DFT results

1. Tl2ThSnS4 (P2/m): SevenNet-0 (machine-learned potential) formation energy -0.99 eV atom⁻¹
2. LuSbI6 (C2): rVV10 harmonic mean of the directional hole effective masses 0.869 m_e, Voigt–Reuss–Hill shear modulus 7.59 GPa, Hill-averaged Young's modulus 19.36 GPa, Poisson's ratio from the Hill-averaged bulk and shear moduli 0.276
3. Rb2TlInO4 (P2/m): r2SCAN50 calculated band-gap energy 5.43 eV
4. Ir3Rh (Pm-3m): DFT-PBEsol near-Fermi-level density of states (DOS, window half-width ≈ 0.2 eV) 0.997 states/eV per atom, mean magnitude of the group velocity on the Fermi surface 6.232 10⁵ m/s
5. AgCu2Al (P4/mmm): DFT-PBEsol formation energy -0.10 eV atom⁻¹
6. ZrTi3Si4 (Cm), -2% [100] uniaxial strain: DFT-r2SCAN largest Zr–ligand distance in the first coordination shell 2.860 Å, avg. transverse strain ε_T 0.524 %
7. Si3C (P-3m1), +1% [11-20] uniaxial strain: DFT-r2SCAN cell volume per atom 14.8 A^3/atom
8. Ba3SrZn2As2Sb2 (Pm): DFT-PBEsol formation energy -0.87 eV atom⁻¹
9. YZnSn2 (P4/nmm), (001) biaxial strain, ε = +0.5%: DFT-r2SCAN near-Fermi-level density of states (DOS, window half-width ≈ 0.2 eV) 0.377 states/eV per atom, total energy per atom referenced to zero strain 0.425 meV per atom, mean biaxial stress (tension positive) 0.619 GPa
10. Ti3CO8 (P1): SevenNet-0 (machine-learned potential) (remark: doubtful: the cell is unstable against strain in DFT) Voigt–Reuss–Hill shear modulus 9.52 GPa, Hill-averaged Young's modulus 25.76 GPa, Poisson's ratio from the Hill-averaged bulk and shear moduli 0.353, isotropic aggregate V_P 4.632 km/s, polycrystalline transverse sound velocity 2.205 km/s, θ_D from elastic constants 271.8 K
11. NaLi5H4At2 (C222): DSH calculated band-gap energy 4.79 eV
12. CaIn2As2 (R-3m): evGW@r2SCAN calculated lowest direct bandgap 0.519 eV
13. Lu2In2Se5S (Cm): r2SCAN+D3(BJ) formation energy -1.39 eV atom⁻¹
14. RbNbO3 (R3m), cell parameters taken from KNbO3: DFT-r2SCAN ε_s 33.3; vs measured: unstrained RbNbO3 (Amm2): static permittivity 76 (powder, 200 K, dielectric measurement)
15. rhombohedral KNbO3 (R3m): DFT-PBEsol calculated band-gap energy 2.12 eV
16. Ta5Mo (P-3m1): SCAN near-Fermi-level density of states (DOS, window half-width ≈ 0.2 eV) 1.112 states/eV per atom